Computed values

At the vdW-DF level, LaInTe2 (space group R3m) shows a formation energy from the elements of -1.2 eV/atom. At the HSEsol level, Li2PtSb (space group No. 216) shows a volume of 15 A^3/atom. At the HSE06 level, Cd5SSe3Te (space group No. 160) (remark: doubtful: it includes the strain energy of another functional's geometry) shows a formation energy from the elements of -0.6 eV/atom. At the BEEF-vdW level, LaAgSb2 (space group No. 129) shows a volume of 27 A^3/atom. According to PET-OMAD-S+D3(BJ) (machine-learned potential), AgGaTeS (space group No. 24) has a formation energy from the elements of -0.3 eV/atom. At the OFR2 level, CuNi2Co3 (space group No. 123) (remark: doubtful: it includes the strain energy of another functional's geometry) shows a formation energy from the elements of 0.1 eV/atom. According to PBEsol, ZrRhAuZn (space group No. 119) (remark: doubtful: the average over energy may be far from the value at the Fermi level itself, and can even change the other way) has a density of states within about 0.2 eV of the Fermi energy of 0.587 states/eV per atom. According to r2SCAN0, alpha-Zn2V2O7 (space group C2/c) (+3% biaxial strain in the (001) plane) has a calculated E_g (direct) of 5.280 eV. In the lab, Cs2SnCl6 (Fm-3m) shows a volume of 30.77 Å³/atom (diffraction). According to mBEEF, vacancy-ordered double perovskite Cs2SnCl6 has a volume of 33 A^3/atom. According to HSE06, AgYZn4 (space group No. 191) has a bulk modulus B of 74 GPa. According to r2SCAN, Fe2Pt3Ni (space group No. 12) has a lattice constant a of 8.235 Å, a cell length b of 3.882 Å, a length of lattice vector c of 5.309 Å, a ρ of 15.26 g/cc, an average nearest-neighbor distance ⟨d_NN⟩ of 2.627 Å and a β (conventional cell) of 104.3 degrees. At the HSE06 level, ZnCu7 (space group No. 225) shows a density of states within about 0.2 eV of the Fermi energy of 0.235 states/eV per atom. At the optB86b-vdW level, MoMnIrNi (space group No. 47) (remark: doubtful) shows a density of states within about 0.2 eV of the Fermi energy of 0.694 states/eV per atom, an average Fermi velocity of 3.348 10⁵ m/s, a spin polarisation in the vicinity of the Fermi level of -0.17 % and a maximum spin magnetic moment on a single atom of 2.236 μB. According to LDA (VWN), Pt7Sn (space group No. 225) has a density of states within about 0.2 eV of the Fermi energy of 1.125 states/eV per atom. At the LDA level, SrClBr (space group No. 166) (biaxially strained by +0.5% in the (11-20) plane) shows a calculated E_gap of 4.5 eV. According to rVV10, HfSeTe (space group No. 156) (uniaxial strain ∥ [11-20]: +3.6%) has a frequency of the lowest Γ-point optical mode (negative values denote imaginary frequencies) of 16.74 cm-1. Experimentally, GeTe (rhombohedral, R3m) at ambient pressure has a highest zone-centre phonon of 122 cm⁻¹ (A1 mode, Raman). At the r2SCAN level, α-GeTe (space group No. 160) (at 1.5 GPa) (remark: without LO-TO splitting) shows a top zone-centre optical mode of 149 cm-1. According to PBEsol, Mg2Zn3O5 (space group No. 139) has a volume of 10 A^3/atom. Experimentally, unstrained Y2Ge2O7 (P43212) has a volume of 13.01 Å³/atom (295 K, diffraction). According to PBEsol+SOC, Y2Ge2O7 (space group No. 12) (biaxially strained by -1% in the (001) plane) has a volume of 14 A^3/atom. According to HISS, NbPtAl2 (space group No. 123) has a calculated E_gap of 0.0 eV. At the r2SCAN level, PtAg3 (space group No. 221) (remark: doubtful) shows a density of states within about 0.2 eV of the Fermi energy of 0.254 states/eV per atom. At the DD-RSH-CAM level, Rb2SeBr4 (space group No. 139) shows a calculated E_gap of 4.3 eV. At the HISS level, Sn2PbSi5 (space group P-42m) shows a frequency of the lowest Γ-point optical mode (negative values denote imaginary frequencies) of 67.18 cm-1. According to vdW-DF3-opt1, SnSi2P3 (space group P1) has a formation energy from the elements of -0.1 eV/atom. According to PET-MAD-S 1.6 (machine-learned potential), TaAs2 (space group P6422) has a volume of 17 A^3/atom. According to LDA, Sc2Cu3RhSi4 (space group No. 21) (remark: doubtful: it includes the strain energy of another functional's geometry) has a mixing enthalpy with respect to I4/mmm ScRh2Si2 and I4/mmm ScCu2Si2 of 25.34 meV/atom. According to HSE06, Ba2Cu2STeSe (space group No. 8) (biaxially strained by +1% in the (001) plane) has a calculated E_g (direct) of 1.881 eV, a strain energy per atom of 1.049 meV/atom and a mean in-plane stress (negative in compression) of 0.625 GPa. According to PBEsol+DMFT, Hf2MnVPt4 (space group No. 65) has a maximum PM-phase persistent d-shell moment of 3.604 μB and a largest unscreened (instantaneous) d-shell local moment of 3.741 μB. According to LDA, WCu (space group No. 2) has a density of states within about 0.4 eV of the Fermi energy of 0.645 states/eV per atom. At the PBEsol level, MgIn2SeS2Te (space group No. 1) shows a frequency of the lowest Γ-point optical mode (negative values denote imaginary frequencies) of 61.34 cm-1. At the PET-OMat-S (machine-learned potential) level, InGaAl2P2Sb2 (space group No. 3) (+2.4% (001) biaxial strain, out-of-plane dimension fixed) shows a strain energy per atom of 11.30 meV/atom and a mean in-plane stress (negative in compression) of 2.698 GPa. According to PBEsol+D3(BJ), Ba2GaO3Br (space group No. 129) (remark: doubtful: it includes the strain energy of another functional's geometry) has a formation energy from the elements of -2.7 eV/atom.